Simulation summary

1. CdHg5S2Te4 (P3m1): DFT (PBEsol) formation energy -0.17 eV per atom
2. Mg2PtAg (Fm-3m, No. 225): PET-MAD-S 1.6 (machine-learned potential) volume 16.6 Å³ per atom
3. MgZn2O3 (P6_3mc, No. 186): HSE06 hybrid DFT calculated band gap 3.14 eV; vs lab value: MgZn2O3 (alloy, P63mc): band gap = 3.99 eV (film, optical transmission)
4. WRu2Ni (P4/mmm, No. 123): r²SCAN+rVV10 calculated band gap 0.00 eV
5. MgCd3Te4 (Pmm2, No. 25): WC calculated smallest direct gap 1.074 eV
6. TaMnPt2 (Fmmm): OFR2 magnetic moment 0.75 μB per atom
7. Sc2InGaO6 (P-3m1): DFT (PBEsol) formation energy -2.53 eV per atom
8. CsRbGe2F6 (Pm): r²SCAN+D3(BJ)-ATM+SOC volume 20.8 Å³ per atom
9. Rh2As2SeS (P2_1, No. 4): r²SCAN+rVV10 (remark: doubtful: it includes the strain energy of another functional's geometry) formation energy -0.72 eV per atom
10. Ru2Cu (R32, No. 155), on the lattice of Ru2Pt: optB88-vdW density of states within about 0.2 eV of the Fermi level 1.509 states/eV per atom
11. trimolybdenum phosphide (Pm-3n, No. 223): DFT (PBEsol) longitudinal speed of sound in a polycrystal 6.558 km/s, transverse speed of sound in a polycrystal 3.267 km/s, elastic Debye temperature 452.3 K
12. KLiTe (P-6m2, No. 187): DFT (PBEsol) volume 31.0 Å³ per atom; vs lab value: KLiTe (P4/nmm): volume = 30.12 Å³/atom (diffraction)